Simulation summary

crystal & space group & system & functional & remark & result & lab value \\
\hline
CrMo2N4Ti & P-3m1 & - & r2SCAN & - & density of states within about 0.2 eV of the Fermi level 0.431 states/eV per atom; shear modulus (Hill average) 220.0 GPa; Young's modulus (Hill average) 544.0 GPa; elastic constant C11 597.5 GPa; elastic constant C12 195.5 GPa; elastic constant C13 192.1 GPa & - \\
Au2Mo3V & P1 & on the lattice of Nb3VAu2 & LDA & - & density of states within about 0.2 eV of the Fermi level 0.821 states/eV per atom & - \\
Nb2Fe3Mo & R-3m & - & HISS & - & density of states within about 0.2 eV of the Fermi level 0.871 states/eV per atom & - \\
ordered Hf0.5Zr0.5TaN2 & R3m & - & PBEsol & - & density of states within about 0.2 eV of the Fermi level 0.376 states/eV per atom & - \\
Hf4Mn & Ibam & +1% biaxial strain in the (001) plane & r2SCAN & - & density of states within about 0.2 eV of the Fermi level 1.015 states/eV per atom; spin polarisation near the Fermi level -2.10 %; largest spin moment on one atom 1.904 μB & - \\
Ir2LiSc4 & R-3m & - & LDA & - & density of states within about 0.2 eV of the Fermi level 0.854 states/eV per atom & - \\
Au3Sn & Pmmn & - & r²SCAN+SOC & - & density of states within about 0.2 eV of the Fermi level 0.244 states/eV per atom & - \\
CsNaCd2Sb2 & P-3m1 & +3% uniaxial strain along [1-100] & PBEsol & - & density of states within about 0.2 eV of the Fermi level 0.075 states/eV per atom; energy relative to the unstrained cell 3.936 meV/atom; uniaxial stress, positive in tension 1.379 GPa & - \\
RuAu7 & Fm-3m & - & LDA & - & density of states within about 0.2 eV of the Fermi level 0.925 states/eV per atom & - \\
AlB2Fe2 MAB phase & - & - & SCAN & - & density of states within about 0.2 eV of the Fermi level 0.151 states/eV per atom; spin polarisation near the Fermi level 54.20 %; largest spin moment on one atom 1.596 μB & ordered moment 1.4 μB (orthorhombic AlFe2B2 type, for Fe, neutron powder diffraction) \\
ordered In2Se0.5S0.5 & Amm2 & +1.5% biaxial strain in the (001) plane & WC & - & density of states within about 0.2 eV of the Fermi level 0.256 states/eV per atom & - \\
Co2Fe3MnPd2 & Amm2 & at 15 GPa & PBEsol & doubtful & density of states within about 0.2 eV of the Fermi level 0.990 states/eV per atom; spin polarisation near the Fermi level -15.44 %; largest spin moment on one atom 2.424 μB & - \\
BiNiSbSn & Pm & - & PBEsol & - & density of states within about 0.2 eV of the Fermi level 0.537 states/eV per atom & - \\
As4Lu3Zr & Cmmm & on the lattice of Y3ZrAs4 & HSE06 & - & density of states within about 0.2 eV of the Fermi level 0.216 states/eV per atom & - \\
Au4PdY & F-43m & - & WC & - & density of states within about 0.2 eV of the Fermi level 0.536 states/eV per atom & - \\
Ba2Cd4InSi3 & P-4m2 & on the lattice of Ba2Ag4InSi3 & r2SCAN & - & density of states within about 0.2 eV of the Fermi level 0.268 states/eV per atom & - \\
EuGe3 & P6_3/mmc & - & r2SCAN & - & density of states within about 0.2 eV of the Fermi level 0.493 states/eV per atom; spin polarisation near the Fermi level 29.94 %; largest spin moment on one atom 6.461 μB & - \\
PdZn7 & Fm-3m & - & BEEF-vdW & - & density of states within about 0.2 eV of the Fermi level 0.313 states/eV per atom & - \\
AgCu2InPd2 & P-6m2 & on the lattice of Ni2AgCu2In & optB88-vdW & - & density of states within about 0.2 eV of the Fermi level 0.310 states/eV per atom & - \\
Al4Cu5Pt & P3m1 & -3.6% biaxial strain in the (0001) plane, other dimensions held & HSE06 & - & density of states within about 0.2 eV of the Fermi level 0.318 states/eV per atom; energy relative to the unstrained cell 37.46 meV/atom; mean in-plane stress, positive in tension -12.99 GPa & - \\
2H-NbS2 & P6_3/mmc & started as trigonal prismatic (2H) & r²SCAN+D3(BJ) & - & density of states within about 0.2 eV of the Fermi level 0.892 states/eV per atom; shear modulus (Hill average) 24.94 GPa; Young's modulus (Hill average) 64.75 GPa; elastic constant C11 183.1 GPa; elastic constant C12 71.55 GPa; elastic constant C13 9.08 GPa & - \\
W4Mn3 & R-3m & - & r²SCAN+rVV10 & - & density of states within about 0.2 eV of the Fermi level 0.981 states/eV per atom; spin polarisation near the Fermi level 2.90 %; largest spin moment on one atom 2.937 μB & - \\
Pu & Fddd & +3.6% biaxial strain in the (010) plane & LDA+SOC & doubtful: it relaxed to a cell whose proportions differ from the given one's by over 8% & density of states within about 0.2 eV of the Fermi level 2.022 states/eV per atom; mean Fermi velocity 1.822 10⁵ m/s; energy relative to the unstrained cell 50.96 meV/atom; mean in-plane stress, positive in tension 12.45 GPa & - \\
AsAuC2Ta4 & P-6m2 & -1.6% biaxial strain in the (0001) plane & optB86b-vdW & - & density of states within about 0.2 eV of the Fermi level 0.428 states/eV per atom & - \\